Q: What does hybrid DFT (HSE06) give for NbN (niobium mononitride) (No. 109)?
A: The calculated E_g^dir is 1.138 eV.

Task: estimate the HSE03 result for ordered PbTi0.5Hf0.5O3 (No. 38) (at 6 GPa).
Answer: calculated E_g^dir 3.147 eV

Task: estimate the hybrid DFT (HSE06) result for SbFeO3 (No. 161) (+1% biaxial strain in the (0001) plane).
Answer: calculated E_g^dir 3.164 eV and highest spin magnetic moment among all atomic sites 4.122 μ_B

Task: estimate the DFT (r2SCAN) result for Zn2HfSnO6 (zinc hafnium tin oxide) (No. 146) (-1.6% biaxial strain in the (10-10) plane).
Answer: calculated E_g^dir 3.193 eV

Q: What does DFT (LDA) give for ordered Mg0.5Cd0.25Zn0.25O (No. 156) (+6.75% shear strain between [1-100] and [0001])?
A: The calculated E_g^dir is 0.835 eV.

Q: What does HSEsol give for MgGeN2 (magnesium germanium nitride) (No. 166) (-0.8% uniaxial strain along [0001])?
A: The calculated E_g^dir is 3.925 eV.
Measurements on MgGeN2 (Pna21) find a band gap of 4.28 eV (film, optical transmittance).

Q: What does HSE06@PBE give for ordered PbHf0.5Zr0.5O3 (No. 99)?
A: The calculated E_g^dir is 3.701 eV.

Task: estimate the DFT (PBEsol) result for ordered Ge0.25Si0.75O2 (No. 5) (-0.8% biaxial strain in the (100) plane).
Answer: calculated E_g^dir 4.767 eV

Q: What does HSE06@PBE give for tetragonal silicon(IV) sulfide (-0.8% biaxial strain in the (001) plane)?
A: The calculated E_g^dir is 4.379 eV.

Task: estimate the PBE0@PBE result for Ba2SrZr2SnO9 (P3m1) (+2% biaxial strain in the (0001) plane).
Answer: calculated E_g^dir 6.467 eV

Task: estimate the DFT (PBE) result for ordered RuGe0.25Si0.75 (No. 4) (on the lattice of Co4GeSi3).
Answer: calculated E_g^dir 0.233 eV

Q: What does HSE06@PBE give for beta-trisilicon tetranitride (started as P63/m)?
A: The calculated E_g^dir is 6.034 eV.
Experimentally, Si3N4 (γ, spinel, Fd-3m) has a band gap of 5.05 eV (direct).